LDA (VWN) predicts that MnRu₂Co in #156 has a net magnetization of 0.00 μB/atom.
DFT-PBEsol predicts that FeCoPdNi in #47 has a net magnetization of 1.40 μB/atom. Measurements on FeCoPdNi (alloy, Fm-3m) find a saturation moment per atom of 1.453 μB (50 K, isothermal magnetization).
DFT-PBEsol predicts that Fe3Co10Pd in P3m1 has a net magnetization of 1.65 μB/atom.
DFT-PBEsol gives Co2Cu3Al2 in R3m (+0.5% biaxial strain in the (0001) plane) a net magnetization of 0.37 μB/atom.
DFT (LDA) predicts that bcc Fe has a net magnetization of 2.01 μB/atom. Measurements on Fe (Im-3m) find a saturation moment per atom of 2.2 μB (bulk).
DFT (LDA) predicts that RuMnGa₂ in #123 (at a pressure of 6 GPa) (remark: doubtful) has a net magnetization of 0.52 μB/atom.
WC gives CoCu in #187 a net magnetization of 0.79 μB/atom.
DFT-r2SCAN predicts that MnNiV4O12 in C2 has a net magnetization of 0.39 μB/atom.
DFT (LDA) predicts that NiIBr in #160 has a net magnetization of 0.65 μB/atom.
DFT-PBE gives B2 MnNi in #221 (ε_biax = +1.2% in the (110) plane) (remark: not the ground state) a net magnetization of 0.00 μB/atom.
DFT-r2SCAN predicts that MgFeO2 in R-3m has a net magnetization of 1.00 μB/atom.
PBE+D3(BJ) gives SbVS₄ in #187 (moments aligned ferromagnetically) a net magnetization of 0.14 μB/atom.
DFT-PBE gives CdFeO2 in P4/mmm (on the lattice of MgCdO2) a net magnetization of 1.01 μB/atom.
HSEsol predicts that BiFeO₃ in #161 (ε_biax = -0.5% in the (0001) plane) (remark: not the ground state) has a net magnetization of 1.00 μB/atom. In the lab, BiFeO3 (perovskite) shows a saturation moment per atom of 0.01 μB (in a saturating field, 5 K, weak ferromagnetism of canted antiferromagnet, epitaxial film, SQUID magnetometry).
DFT-r2SCAN gives a sheet of MgFeClBr3 (+4% uniaxial strain in its plane, at right angles to a shortest lattice vector) a net magnetization of 0.67 μB/atom.
DFT-PBEsol predicts that TiVO₄ in #31 (ε_biax = +1% in the (001) plane) has a net magnetization of 0.17 μB/atom.
DFT-PBE gives Mn7Ni6Ga13 in R-3m a net magnetization of 0.73 μB/atom.
DFT-HSE06 gives CdNiFe₄O₈ in #160 (fixed MgNiFe₄O₈ cell) (remark: doubtful) a net magnetization of 1.29 μB/atom.
DFT-PBE predicts that FeCo6Pt7 in P4/mmm (at 2.5 GPa) has a net magnetization of 1.22 μB/atom.
PBE+U gives Gd₅Co₂In₄ in #55 a net magnetization of 3.29 μB/atom.
DFT-PBE gives CdCoO₂ in #123 (remark: not the ground state) a net magnetization of 0.75 μB/atom.
r²SCAN+rVV10 gives Suzuki-type Na₆MnCl₈ a net magnetization of 0.33 μB/atom.
DFT-PBEsol gives B-Gd₂O₃ (ε_biax = -2.4% in the (001) plane) a net magnetization of 2.80 μB/atom.
DFT-PBE gives Ti₂NbVO₈ in #12 a net magnetization of 0.17 μB/atom.
revPBE predicts that CrFe₂CoNi₈ in #123 has a net magnetization of 1.03 μB/atom.
RPBE gives Cu3Au-type MnZn₃ (opposite spins on successive (110) layers) a net magnetization of 0.00 μB/atom.
PBE+U gives Li₂MnF₄ in #65 (ε_biax = -1% in the (001) plane) a net magnetization of 0.71 μB/atom.
DFT (LDA) predicts that FeCo₃ in #221 has a net magnetization of 1.27 μB/atom.
DFT-r2SCAN gives MnCu₄Ni₃O₈ in #166 a net magnetization of 0.44 μB/atom.
HSEsol predicts that MnTe in #194 (-1% [11-20] uniaxial strain) (remark: not the ground state) has a net magnetization of 2.31 μB/atom.
DFT-r2SCAN predicts that Al₃NiN in #221 (fixed Fe₃NiN cell) has a net magnetization of 0.00 μB/atom.
DFT-r2SCAN predicts that W4VN5 in I4/m (at 4.5 GPa) (remark: doubtful) has a net magnetization of 0.24 μB/atom.